Simulation summary

Compound, Space group, Theory, Result, observed
CaPd₂AsP, #139, r2SCAN meta-GGA, "plasma frequency 3.62 eV; vF,rms 4.97 ×10⁵ m/s; λ × ρ0 21.0 ×10⁻¹⁶ Ω m²; lowest plasma frequency ωp 3.17 eV; ħω_p (max) 3.83 eV; resistivity–mean free path product along the best axis 18.9 ×10⁻¹⁶ Ω m²", -
KAg₅S₃, #190, r2SCAN meta-GGA, VB1–VB2 splitting 0.00 eV, -
Sr3Pt3Al, Cmcm, r2SCAN meta-GGA, E_form -0.92 eV/atom, -
LaSc₂Au₄Zn, #166, r2SCAN meta-GGA, V/N 21.1 Å3/atom, -
Ca₂FeN₂, #12, r2SCAN meta-GGA, E_hull 0.0 meV atom⁻¹; E_coh per atom 4.58 eV/atom; crystallographic density Dx 3.49 g/cm3, -
KVCl₃, #194, r2SCAN+U+rVV10, net magnetization 0.00 μB/atom, -
Na2In2SiS6, Cc, r2SCAN meta-GGA, "n(In 5s) per atom summed over filled states 0.9; indium 5s band centre (filled states only, valence band top at zero) -5.61 eV; n(In 5p) per atom summed over filled states 1.5; n(Si 3p) per atom summed over filled states 2.2; n(S 3p) per atom summed over filled states 4.8; sulfur 3p band centre (filled states only, valence band top at zero) -1.61 eV", -
AgIn8Bi2, C2/m, r2SCAN meta-GGA, computed band gap including spin-orbit coupling 0.00 eV, -
titanium tin carbide MAX phase, -, r2SCAN meta-GGA, ρλ along the worst axis 26.5 ×10⁻¹⁶ Ω m², -
CaTi2Ir2, I4/mmm, r2SCAN meta-GGA, modulus of the titanium nuclear quadrupole coupling e²Qq/h 20.9 MHz; maximum titanium nuclear quadrupole resonance (NQR) frequency 4.48 MHz, -
CuPS₃, #12, HSE06 hybrid DFT, computed electronic band gap 1.69 eV, "CuPS3 (P42/mnm): band gap 2.2 eV (298 K, UV-vis diffuse reflectance)"
YNpGe₂O₈, #119, r2SCAN shifted to the HSE06 gap, "computed offset of the absorption onset above the band gap 0.24 eV; lowest photon energy with direct absorption coefficient α_dir ≥ 10 μm⁻¹ 3.87 eV; linear absorption coefficient (direct transitions, 589 nm) 0.00 per μm; ideal solar conversion efficiency of a 0.5 micron thick PV cell without phonon-assisted absorption 8.2 %", -